DFT results

## BaSrTa2O6 (space group P4/mmm, no. 123), F replacing O (site 1 of 3), 1 out of 24
r2SCAN meta-GGA results
D(E) averaged from about 0.4 eV below to about 0.4 eV above EF: 0.263 states/eV per atom

## (11-20) MoRu surface (space group P-6m2, no. 187), 12.3 Å thick film
revPBE results
remark: doubtful: it includes the strain energy of another functional's geometry
surface energy: 2.43 J/m²

## LaScSi (space group I4/mmm, no. 139)
DFT (PBE) results
ΔHf: -0.62 eV atom⁻¹

## orthorhombic tridymite (silica) (space group C222_1, no. 20)
Tersoff (force field) results
average volume per atom: 15.7 Å³ per atom
experimental value: volume = 15.08 Å³/atom (diffraction)

## (100) rutile germanium dioxide surface, 8.8 Å thick film
MACE-MPA-0 (machine-learned potential) results
surface energy: 0.90 J/m²

## (100) TiPtSiGe surface (space group Pmn2_1, no. 31), 3.6 Å thick film
DFT (PBE) results
surface energy: 1.27 J/m²

## In4GaAs2Sb3 (space group R3m)
DFT (PBE) results
B0: 41 GPa

## wurtzite ZnO (space group P63mc), (10-10) surface, 14.0 Å film
HSE06@PBE results
VBM depth below vacuum: 7.32 eV
experimental value: ionisation energy = 7.82 eV ((10-10) face)

## PZT 50/50 (space group I4mm, no. 107), Au replacing Pb, 1 out of 8
DFT (PBE) results
a-axis length: 5.789 Å
lattice parameter c: 8.369 Å
mean dopant–neighbour distance over the 4 closest atoms: 2.201 Å
ΔV/V (per-atom volumes): -1.646 %

## (100) Mg3F2Br4 surface (space group I4/mmm, no. 139), 3.9 Å thick film
MACE-MPA-0 (machine-learned potential) results
surface energy: 0.25 J/m²

## covellite CuS (space group P63/mmc)
DFT (PBE) results
a-axis length: 3.804 Å
lattice parameter c: 16.49 Å
experimental value: a = 3.796, c = 16.36 Å (covellite)

## NaGeSiN3 (space group Cm, no. 8)
PET-OMAD-S (machine-learned potential) results
average volume per atom: 11.4 Å³ per atom